Computed values

With PBE, we obtain for the (11-20) surface of CdZnSe2 (P3m1) (8.4 Å film) a CBM depth below vacuum of 4.1 eV.
Calculations on the neutral Te vacancy (site 2 of 4) in trigonal W₃MoS₄Te₄ (P3m1) (36-atom cell, from the pure elements) with PET-OMat-S (machine-learned potential) (remark: doubtful: it includes the strain energy of another functional's geometry) yield a formation enthalpy of 1.7 eV.
With r2SCAN, we obtain for rhombohedral SnGeSSe (R3m) an electron band mass of 0.28 mₑ.
Calculations on an ultrathin sheet of monoclinic GeBiSbTe₄ (C2/m) (1 layer) with rev-vdW-DF2 yield an ionization energy of 5.2 eV.
With r2SCAN, we obtain for cubic Cu₃Sn₄O₁₂ (Im3̄) an electronic density of states near the Fermi level (within about 0.4 eV) of 0.228 states/eV per atom, a DOS spin polarization near E_F of 88.90 % and a maximum site-projected spin moment of 0.227 μ_B.
Calculations on a film with its surfaces parallel to the (001) planes of silicon dioxide (about 9 Å thick, with Te for the outermost O) with SCAN yield an ionization energy of 5.9 eV.
Calculations on orthorhombic Mo₂CSi (Pmn2₁) with SevenNet-0 (machine-learned potential) yield a modulus of rigidity (Hill average) of 46.99 GPa, a Hill-averaged Young's modulus of 131.1 GPa, a Poisson's ratio (Voigt–Reuss–Hill average) of 0.395, a polycrystalline longitudinal sound velocity of 6.021 km/s, a transverse acoustic velocity v_T in polycrystalline form of 2.511 km/s and a Θ_D (elastic) of 360.4 K.
Calculations on vacancy-ordered double perovskite rubidium hafnium chloride (Fm3̄m) with PBE yield a mean atomic volume of 31 Å3/atom.
With PBE0, we obtain for monoclinic Ga₆Al₂In₄As₃Sb₉ (Cm) (remark: doubtful: it includes the strain energy of another functional's geometry) a formation energy referenced to the R3m phases of Ga₂Al₂AsSb₃ and Ga₂In₂AsSb₃ of -5.312 meV atom⁻¹.
Calculations on the chalcopyrite zinc silicon phosphide (110) surface (7.6 Å film) with PBE yield a theoretical E_g (direct) of 1.093 eV. As measured, bulk ZnSiP2 (chalcopyrite, I-42d) has a smallest direct gap of 2.98 eV (A transition, pseudodirect material).
With r2SCAN, we obtain for the tetragonal Cd₂SSe (100) surface (P4/nmm) (10.0 Å film) an ionization energy of 4.7 eV.
Calculations on Zn substituting for Cu (site 3 of 3) in eta2-AlCu (C2/m) (1 in 15) with MACE-MPA-0 (machine-learned potential) yield an energy of substitution of 0.6 eV.
Calculations on Nb substituting for Ti in monoclinic zirconium titanate (C2/m) (1 in 6) with PBEsol yield a lattice parameter along the a axis of 10.86 Å, a unit-cell parameter b of 3.905 Å, a c-axis lattice parameter of 7.823 Å, a mean distance between the dopant and its 6 nearest neighbours of 1.985 Å and a volume change per atom of 1.113 %.
Calculations on the trigonal iridium ditelluride (101̄0) surface (P3̄m1) (13.6 Å film) with optB88-vdW yield an E_vac − E_F of 4.9 eV. Experiment gives IrTe2 (P-3m1) a work function of 5.3 eV (single crystal, (001) face, 298 K, photoemission secondary-electron edge).
Calculations on the cubic gallium(III) phosphide (110) surface (7.8 Å film) with PET-MAD-S 1.6 (machine-learned potential) yield an E_surf of 0.9 J m-2. Experimentally, it has a surface energy of 1.5 J/m² (single crystal, (110) face, indentation bend fracture).
With revPBE, we obtain for the orthorhombic ZnTeO₄ (100) surface (Pnma) (14.6 Å film) an E_vac − E_F of 5.5 eV.
With LDA, we obtain for the orthorhombic hafnia (100) surface (Pca2₁) (7.8 Å film) (remark: doubtful: a label or description may not fit the structure that was computed) a CBM depth below vacuum of 3.5 eV. Experiment gives HfO2 (phase not stated) an electron affinity of 2.5 eV.
Calculations on Ga substituting for Si in monoclinic GeSiC (C2/m) (25% Ga) with PBE yield a lattice parameter along the a axis of 11.62 Å, a unit-cell parameter b of 3.303 Å and a c-axis lattice parameter of 5.131 Å.
With PBE, we obtain for the wurtzite magnesium telluride (101̄0) surface (4.0 Å film) a mean nearest-neighbor separation of 2.740 Å, an extent of the slab's atomic coordinates along the surface normal of 1.971 Å and a shortest nearest-neighbor distance of 2.740 Å.
With optB86b-vdW, we obtain for an ultrathin sheet of orthorhombic PbSn₃O₄ (Amm2) (2 layers) a reciprocal of the direction-averaged inverse hole effective mass of 2.365 mₑ.
With revPBE, we obtain for the (111) surface of cuprite (copper(I) oxide) (4.9 Å film) an ionization energy of 5.0 eV. In experiments on the (111) surface of Cu2O (Pn-3m), the ionisation energy is 5.54 eV (cuprite, simple cubic, (111) face, 300 K, photoemission with 6 eV laser light).
Calculations on the (100) surface of AlTaO4 (I-4m2) (7.6 Å film) with HSE06@PBE yield a theoretical band gap E_g of 5.1 eV.
Calculations on monoclinic WMoS₂Se₂ (Pm) with PET-MAD-S 1.6+D3(BJ) (machine-learned potential) yield a modulus of rigidity (Hill average) of 35.74 GPa, a Hill-averaged Young's modulus of 87.35 GPa and a Poisson's ratio (Voigt–Reuss–Hill average) of 0.222.
With SevenNet-0 (machine-learned potential), we obtain for rhombohedral LuAP (R3c) a mean atomic volume of 10 Å3/atom.
Calculations on Mn substituting for Ru in skutterudite LaRu₄P₁₂ (1 in 8) with vdW-DF-C09 yield an electronic density of states near the Fermi level (within about 0.4 eV) of 0.227 states/eV per atom, a DOS spin polarization near E_F of -36.07 %, a total magnetic moment per cell of 2.186 μ_B and a maximum site-projected spin moment of 2.077 μ_B.
Calculations on neutral H in an interstitial position in rhombohedral HfZrCN (R3m) (28-atom cell) with PBEsol yield a maximum host-atom displacement of 0.095 Å.
Calculations on the rhombohedral PdPtF₆ (112̄0) surface (R3̄) (10.5 Å film) with PBE yield a CBM depth below vacuum of 7.8 eV.
With r2SCAN, we obtain for the monoclinic hafnium titanate (010) surface (P2/c) (11.2 Å film) a CBM depth below vacuum of 4.4 eV.
With PET-OMat-S (machine-learned potential), we obtain for Rh substituting for Pd in PdSe2 (Pa-3) (1 in 8) an energy of substitution of -0.4 eV.
Calculations on the CsCl-type CoFe (110) surface (4.0 Å film) with PBE yield an electronic density of states near the Fermi level (within about 0.2 eV) of 0.738 states/eV per atom, a DOS spin polarization near E_F of -58.94 % and a maximum site-projected spin moment of 2.894 μ_B.
Calculations on the monoclinic Ru₂GeSi (100) surface (P2₁) (4.8 Å film) with PBEsol yield an E_surf of 2.0 J m-2.
Calculations on the (110) surface of Heusler TiCo2Sn (Fm-3m) (6.4 Å film) with PBEsol yield an E_vac − E_F of 4.4 eV.